DFT results

formula; symmetry; method; remark; result; lab value
InHg₇S₆Cl₅; P1̄, triclinic; SCAN; -; "unit-cell parameter a 7.489 Å; b 10.658 Å; cell parameter along the c axis 13.859 Å; angle between the b and c axes 109.84 °; lattice parameter β 106.05 °; γ 92.74 °"; -
gamma-Ge3N4; Fd-3m; r²SCAN+D3; -; unit-cell parameter a 8.191 Å; a = 8.213 Å (γ, spinel)
chalcopyrite GaLiTe₂; -; optB88-vdW; -; "unit-cell parameter a 6.368 Å; cell parameter along the c axis 11.967 Å"; a = 6.338, c = 11.701 Å (chalcopyrite, 300 K, powder XRD)
Sn₃HgCs₂S₈; P2₁2₁2₁, orthorhombic; r²SCANh; -; "unit-cell parameter a 7.774 Å; b 12.779 Å; cell parameter along the c axis 18.091 Å"; a = 7.667, b = 12.341, c = 17.901 Å (293 K, diffraction, on the paper's own axes)
K2Zn(CN)4; Fd-3m; r²SCAN+rVV10; -; unit-cell parameter a 12.407 Å; a = 12.57 Å (H1_1 (spinel type), diffraction)
Ga₂Au; Fm3̄m, cubic; PBE0; -; unit-cell parameter a 6.115 Å; a = 6.07 Å (fluorite type (C1))
CuDyGe; P6₃mc, hexagonal; DFT-r2SCAN; -; "unit-cell parameter a 4.211 Å; cell parameter along the c axis 7.312 Å"; a = 4.231, c = 7.179 Å (polycrystal, 300 K, powder XRD)
vacancy-ordered double perovskite Cs₂TeBr₆; -; DFT-r2SCAN; -; unit-cell parameter a 11.073 Å; a = 10.919 Å (cubic)
chalcopyrite InCuSe₂; -; HSEsol; -; "unit-cell parameter a 5.755 Å; cell parameter along the c axis 11.578 Å"; a = 5.79, c = 11.62 Å (chalcopyrite)
Rh₂Si; Pnma, orthorhombic; PBE+D3; -; "unit-cell parameter a 5.377 Å; b 3.922 Å; cell parameter along the c axis 7.387 Å"; a = 5.41, b = 3.93, c = 7.38 Å (X-ray diffraction, on the paper's own axes)
K₄GeP₄S₁₂; C2/c, monoclinic; r²SCAN+D4; -; "unit-cell parameter a 12.087 Å; b 7.813 Å; cell parameter along the c axis 23.236 Å; lattice parameter β 100.06 °"; -
C54-TiSi₂; -; B3LYP; -; "unit-cell parameter a 4.849 Å; b 8.381 Å; cell parameter along the c axis 8.519 Å"; a = 4.8, b = 8.268, c = 8.552 Å (diffraction, on the paper's own axes)
wurtzite CdS; P6₃mc, hexagonal; rev-vdW-DF2; -; "unit-cell parameter a 4.161 Å; cell parameter along the c axis 6.782 Å"; a = 4.15 Å (hP4)
L12 AuCu₃; -; B3LYP; -; unit-cell parameter a 3.843 Å; a = 3.74 Å (ordered cubic)
Ni₅Pr; P6/mmm, hexagonal; revPBE; -; "unit-cell parameter a 5.027 Å; cell parameter along the c axis 3.999 Å"; a = 4.948, c = 3.973 Å (CaCu5 type)
rhombohedral FeBiO₃; -; DFT-r2SCAN; -; "unit-cell parameter a 5.578 Å; cell parameter along the c axis 13.867 Å"; a = 5.578, c = 13.868 Å (rhombohedrally distorted perovskite, hexagonal setting)
ZnAs2; P21/c; PBE+D3; -; "unit-cell parameter a 9.268 Å; b 7.657 Å; cell parameter along the c axis 8.004 Å; lattice parameter β 102.48 °"; a = 9.287, b = 7.691, c = 8.01 Å (X-ray diffraction, on the paper's own axes)
ZnMn2O4; I41/amd; PBE+U; -; "unit-cell parameter a 5.789 Å; cell parameter along the c axis 9.458 Å"; a = 8.087 Å (tetragonally distorted spinel)
α-ThSi2-type LaSi₂; I4₁/amd, tetragonal; DFT-r2SCAN; -; "unit-cell parameter a 4.381 Å; cell parameter along the c axis 13.667 Å"; a = 4.27, c = 13.72 Å (Cc type (ThSi2))
γ-CuCl; -; DFT-HSE06; -; unit-cell parameter a 5.447 Å; a = 5.41 Å (cF8)
AlSb; F4̄3m, cubic; vdW-DF2; -; unit-cell parameter a 6.350 Å; a = 6.13 Å (zincblende, 293 K)
PbAg₇P₃S₁₂; P2₁/c, monoclinic; RPBE; it relaxed far from the starting structure; "unit-cell parameter a 11.231 Å; b 10.478 Å; cell parameter along the c axis 22.910 Å; lattice parameter β 120.32 °"; -
C15 Zn₂Hf; -; BEEF-vdW; -; unit-cell parameter a 7.374 Å; a = 7.32 Å (experimental value quoted from Drašner and Blažina)
cyclohexasulfur (S); -; DFT-r2SCAN; -; "unit-cell parameter a 10.913 Å; cell parameter along the c axis 4.439 Å"; a = 10.818, c = 4.28 Å